DFT results

Calculations on hexagonal ReB2 with SevenNet-l3i5 (machine-learned potential) yield a volume of 9.2 Å³ per atom. As measured, it has a volume of 9.08 Å³/atom (diffraction). Calculations on rhombohedral GeTe (at 3 GPa) with LDA yield a volume of 25.1 Å³ per atom. Experiment gives GeTe (Fm-3m) at ambient pressure a volume of 26.81 Å³/atom (diffraction). Calculations on Al5PAs4 (space group R3m) with PET-OMAD-S (machine-learned potential) yield a volume of 22.4 Å³ per atom. With PBE, we obtain for ordered Hf0.25Zr0.25Ti0.5Si (space group Pm, #6) (uniaxial [001] strain of +1.5%) a volume of 16.4 Å³ per atom. Calculations on Nb3Hf3C4 (space group P3m1, #156) (at 2.5 GPa) with r2SCAN yield a volume of 14.1 Å³ per atom. Calculations on rock-salt HfN with LDA yield a volume of 11.1 Å³ per atom. Measurements on it find a volume of 11.53 Å³/atom (diffraction). Calculations on Cs (space group Im-3m) with PET-MAD-S 1.6 (machine-learned potential) yield a volume of 117.6 Å³ per atom. In the lab, Cs (Im-3m) shows a volume of 111.66 Å³/atom (78 K, diffraction). Calculations on rutile SnO2 (space group P42/mnm) (+1.5% uniaxial strain along [100]) with PBE yield a volume of 12.9 Å³ per atom. When unstrained SnO2 (P42/mnm) is measured, the volume is 11.92 Å³/atom (diffraction). With GFN1-xTB (tight binding), we obtain for Ti4CN3 (space group R-3m) a volume of 9.4 Å³ per atom. With r2SCAN, we obtain for Ruddlesden-Popper SnSr2O4 (space group I4/mmm, #139) (+1% (001) biaxial strain) a volume of 15.1 Å³ per atom. Calculations on ZrGeTe (space group P4/nmm, #129) (uniaxial [001] strain of +2.4%) with PET-OMat-S+D3(BJ) (machine-learned potential) yield a volume of 21.3 Å³ per atom. Experimentally, unstrained ZrGeTe (P4/nmm) has a volume of 21.42 Å³/atom (diffraction). Calculations on delafossite ScCuO2 (space group R-3m) (+2.4% uniaxial strain along [0001]) with rigid-ion Morse (force field) yield a volume of 12.9 Å³ per atom. Measurements on unstrained ScCuO2 (R-3m) find a volume of 12.75 Å³/atom (diffraction). Calculations on Al2B4N5As (space group Amm2) with PET-MAD-S 1.6+D3(BJ) (machine-learned potential) yield a volume of 13.1 Å³ per atom. With PBE, we obtain for Al6Co2RhRu3 (space group Cm, #8) a volume of 12.9 Å³ per atom. Calculations on PbZnSSe (space group P3m1) with MACE-MPA-0 (machine-learned potential) yield a volume of 28.4 Å³ per atom. Calculations on Pb2ZnSSe2 (space group Cm) with PBE yield a volume of 28.7 Å³ per atom.